First-principles data

AuRb3I2 (No. 139) | WC | calculated smallest valence-to-conduction band gap at the same k-point 3.057 eV
Zn2Cd4SeS3Te2 (No. 5), (001) biaxial strain, ε = -1.5% | MACE-MPA-0 (machine-learned potential) | minimum optical phonon frequency ω_min at the Γ point (imaginary modes negative) 32.89 cm^-1
PdCaP2O6 (No. 146) | MACE-MPA-0 (machine-learned potential) | minimum optical phonon frequency ω_min at the Γ point (imaginary modes negative) 79.17 cm^-1
HfSnO4 (P21/c) | DFT (r2SCAN) (remark: without LO-TO splitting) | highest-frequency Γ mode without LO–TO splitting 788 cm^-1
Cu3Nb (No. 139) | PET-OMat-S (machine-learned potential) | bulk modulus 154 GPa
Pt2IrNb3 (No. 123) | DFT-PBEsol | minimum optical phonon frequency ω_min at the Γ point (imaginary modes negative) 75.25 cm^-1
PbCdAg2S2Se2 (No. 42) | DFT-PBEsol | minimum optical phonon frequency ω_min at the Γ point (imaginary modes negative) 30.86 cm^-1
PdCo3C (No. 221) | DFT-PBEsol | magnetic moment per atom 0.67 Bohr magnetons per atom
Pt4Si3Ge (No. 6) | DFT (r2SCAN) | volumetric mass density 12.61 g/cm3 | average nearest-neighbor distance 2.425 Å | a 5.665 Å | unit-cell parameter b 3.626 Å | unit cell dimension c 6.008 Å | cell angle beta (conventional cell) 90.19 °
MoSSe (No. 11), in the unit cell of SnSSe | DFT (LDA) | calculated band gap Eg 0.00 eV; vs experimental value: MoSSe (Janus 1H monolayer, P3m1): optical gap 1.75 eV (monolayer, 77 K, photoluminescence)
Ru6GeSi2 (No. 189), in the unit cell of Pd6GeSi2 | hybrid DFT (HSE06) | magnetic moment per atom 0.33 Bohr magnetons per atom
L12 Pd3Ti, +3% strain along [111], no Poisson relaxation | DFT (r2SCAN) | minimum optical phonon frequency ω_min at the Γ point (imaginary modes negative) 106.1 cm^-1
CuAuNi2 (No. 123) | DFT (r2SCAN) | minimum optical phonon frequency ω_min at the Γ point (imaginary modes negative) 130.0 cm^-1
SrGeCl6 (No. 225) | BEEF-vdW | minimum optical phonon frequency ω_min at the Γ point (imaginary modes negative) -56.49 cm^-1
In3Ga2P2As3 (R3m) | DFT (r2SCAN) | E_f -0.38 eV/atom
Ga4BP5 (No. 82) | DFT (r2SCAN) | atomic volume 18.2 Å³/atom
SnCdAg2STe3 (No. 8), uniaxially strained by -2% along [010] | PET-OMat-S (machine-learned potential) | atomic volume 32.0 Å³/atom
Hf3S4Se2 (No. 8) | r2SCAN+rVV10+SOC | E_f -1.76 eV/atom
NbCu4 (I4/m) | PET-OMat-S (machine-learned potential) | atomic volume 13.2 Å³/atom
TiCuGe (No. 139) | PET-OMat-S (machine-learned potential) | second-order elastic constant C44 59.15 GPa | νH 0.278 | polycrystalline P-wave velocity 5.629 km s⁻¹ | polycrystalline transverse sound velocity 3.122 km s⁻¹ | θD from the mean sound velocity 422.3 K
AlZn3 (No. 12), +2% biaxial strain in (010), no Poisson relaxation | HISS (remark: without LO-TO splitting) | highest-frequency Γ mode without LO–TO splitting 255 cm^-1
Pb2GeSn (No. 25), under 4.5 GPa pressure | MACE-MPA-0 (machine-learned potential) (remark: doubtful: it relaxed to a cell whose proportions differ from the given one's by over 8%; without LO-TO splitting) | highest-frequency Γ mode without LO–TO splitting 222 cm^-1
GaRhHf4 (No. 123) | PET-MAD-S 1.6 (machine-learned potential) | G_VRH 45.51 GPa | isotropic Young's modulus in the Voigt–Reuss–Hill (VRH) scheme 121.4 GPa | second-order elastic constant C11 165.1 GPa | second-order elastic constant C12 102.7 GPa | second-order elastic constant C13 105.0 GPa | second-order elastic constant C33 141.2 GPa
HgCu2GeSe2Te2 (No. 42), (010) biaxial strain, ε = -1.6% | DFT (r2SCAN) (remark: without LO-TO splitting) | highest-frequency Γ mode without LO–TO splitting 250 cm^-1